DFT results

Q: What does HSE06@PBE give for ordered Mg$_{0.5}$Zn$_{0.5}$O [P3m1, No. 156] (-0.75% (0001) biaxial strain)?
A: The calculated smallest valence-to-conduction band gap at the same k-point is 3.593 eV.
Experiment gives Mg0.5Zn0.5O (alloy, P63mc) a band gap of 4.5 eV (film).

Q: What does DFT (r2SCAN) give for LiIn [R-3m]?
A: The ΔH$_{f}$ is -0.23 eV/atom.

Q: What does GFN1-xTB (tight binding) give for GeSi7C8 [R3m] (-2% uniaxial strain along [0001])?
A: The electron effective mass m* is 0.61 m0.

Task: estimate the HSE06@PBE result for Hg$_{2}$GeSe$_{4}$ [I$\bar{4}$, No. 82].
Answer: calculated E$_{gap}$ 1.17 eV
When it is measured, the band gap is 1.17 eV (low-temperature tetragonal).

Q: What does DFT (PBEsol) give for TiNbRu2 [P4/mmm] (-0.75% uniaxial strain along [110])?
A: The mean atomic volume is 14.7 Å³/atom.

Q: What does B3LYP give for Pb3ZrTi2O9 [P4mm] (+2.25% biaxial strain in the (001) plane, other dimensions held)?
A: The calculated E$_{gap}$ is 3.46 eV.

Q: What does DFT (PBE) give for In2GaAs3 [P3m1]?
A: The mean atomic volume is 27.9 Å³/atom.

Q: What does PET-OMAD-S (machine-learned potential) give for GaBP$_{2}$ [R3m, No. 160] (remark: without LO-TO splitting)?
A: The ω$_{max}$(Γ) is 708 1/cm.

Q: What does DFT (PBE) give for bulk Janus 3R-MoSSe (+1% (0001) biaxial strain)?
A: The electron effective mass m* is 0.62 m0.

Q: What does DFT (r2SCAN) give for WP [P$\bar{6}$m2, No. 187]?
A: The bulk modulus is 254 GPa.

Task: estimate the r2SCAN+rVV10 result for TiMo$_{2}$Co$_{2}$Si$_{3}$ [Cmcm, No. 63].
Answer: calculated E$_{gap}$ 0.00 eV

Q: What does DFT (PBE) give for AgInTe2 [I-42d]?
A: The ΔH$_{f}$ is -0.29 eV/atom.
Experimentally, AgInTe2 (I-42d) has a formation enthalpy of -123 kJ/mol.

Q: What does DFT (PBEsol) give for B$_{4}$As$_{3}$Sb [Cm, No. 8] (remark: without LO-TO splitting)?
A: The ω$_{max}$(Γ) is 703 1/cm.

Q: What does HSEsol give for ordered W$_{0.75}$Mo$_{0.25}$Se$_{2}$ [Pmm2, No. 25] (+1.5% (010) biaxial strain, out-of-plane dimension fixed)?
A: The calculated E$_{gap}$ is 1.28 eV.

Task: estimate the DFT-LDA result for BP [P63/mmc].
Answer: bulk modulus 76 GPa
In the lab, BP (zinc blende, F-43m) shows a bulk modulus of 173 GPa (elastic measurements).

Task: estimate the DFT (PBEsol) result for Ba3ZrTi2O9 [P4mm] (-1% uniaxial strain along [001]) (remark: doubtful: the cell's symmetry or starting geometry may have kept it from a lower structure).
Answer: σ$_{uniaxial}$ (tensile > 0) -1.163 GPa

Q: What does PET-MAD-S 1.6 (machine-learned potential) give for Sc$_{6}$InN$_{7}$ [Immm, No. 71]?
A: The ΔH$_{f}$ is -1.90 eV/atom.

Q: What does DFT (PBEsol) give for Pb11Bi [Pmm2] (-1.6% uniaxial strain along [001]) (remark: doubtful: the k-mesh, or the interpolation on it, may be too coarse)?
A: The lattice constant a is 3.503 angstrom, the lattice parameter b is 17.13 angstrom, the c lattice constant is 5.916 angstrom, the avg. NN distance r$_{NN}$ is 3.433 angstrom, the d$_{min}$(Bi–first shell) is 3.433 angstrom and the first-shell Bi bond distance (max.) is 3.587 angstrom.

Task: estimate the DFT (r2SCAN) result for CsRbSiBrI$_{5}$ [Imm2, No. 44] (+2.4% (001) biaxial strain, out-of-plane dimension fixed) (remark: doubtful).
Answer: orientationally averaged effective hole mass (harmonic average) 1.037 m0

Task: estimate the DFT-LDA result for Ag7Cd [Cmmm].
Answer: density of states N(E) averaged over approximately E$_{F}$ ± 0.2 eV 0.254 states/eV per atom

Q: What does DFT-LDA give for ordered Sc$_{0.5}$Ga$_{0.5}$N [P3m1, No. 156] (constrained to the InGaN$_{2}$ lattice)?
A: The frequency of the lowest Γ-point optical mode (negative values denote imaginary frequencies) is 139.6 1/cm.

Task: estimate the DFT (PBEsol) result for Co$_{4}$Pd$_{3}$Ni [Amm2, No. 38] (-3% (001) biaxial strain) (remark: doubtful).
Answer: elastic strain energy 25.48 meV atom⁻¹

Q: What does PW91 give for IrRh2Al3 [Cmmm]?
A: The density of states N(E) averaged over approximately E$_{F}$ ± 0.2 eV is 0.309 states/eV per atom.

Q: What does rigid-ion Morse (force field) give for Zr$_{2}$GeSiO$_{8}$ [I$\bar{4}$, No. 82] (+2% (100) biaxial strain, out-of-plane dimension fixed)?
A: The elastic strain energy is 13.70 meV atom⁻¹ and the direction-averaged in-plane stress σ$_{ip}$ (positive for tension) is 9.994 GPa.

Task: estimate the DFT (PBEsol) result for TaNbCN [R$\bar{3}$m, No. 166] (R$\bar{3}$m site ordering, fraction of unlike pairs = 25%).
Answer: lattice constant a 3.126 angstrom, c lattice constant 30.72 angstrom, crystal density 11.50 g/cc and avg. NN distance r$_{NN}$ 2.184 angstrom

Task: estimate the SevenNet-l3i5 (machine-learned potential) result for Ta$_{5}$HfN$_{6}$ [P$\bar{6}$2m, No. 189].
Answer: mean atomic volume 11.8 Å³/atom

Q: What does SevenNet-l3i5 (machine-learned potential) give for CoFePd$_{3}$Ni$_{3}$ [P$\bar{4}$m2, No. 115]?
A: The ΔH$_{f}$ is 0.01 eV/atom.

Q: What does TPSS give for MnTiO$_{3}$-II (pressurized to 4 GPa)?
A: The calculated smallest valence-to-conduction band gap at the same k-point is 1.461 eV.

Task: estimate the PET-OMAD-S (machine-learned potential) result for ordered W$_{0.25}$Mo$_{0.75}$N [C2/m, No. 12].
Answer: G$_{VRH}$ 200.4 GPa and Hill-averaged Young's modulus 504.4 GPa

Task: estimate the PBE+U result for Sr4Mn2TlO9 [Fmm2].
Answer: lattice constant a 5.464 angstrom, lattice parameter b 29.88 angstrom and c lattice constant 5.504 angstrom

Q: What does hybrid DFT (HSE06) give for ordered Zr$_{0.5}$Ti$_{0.5}$O$_{2}$ [I$\bar{4}$m2, No. 119] (+1.6% (001) biaxial strain)?
A: The calculated smallest valence-to-conduction band gap at the same k-point is 3.809 eV.
As measured, unstrained Zr0.5Ti0.5O2 (alloy, Pbcn) has a band gap of 3.65 eV (diffuse reflectance at room temperature).

Task: estimate the PET-OMat-S (machine-learned potential) result for B2 ScAl [Pm$\bar{3}$m, No. 221].
Answer: mean atomic volume 19.3 Å³/atom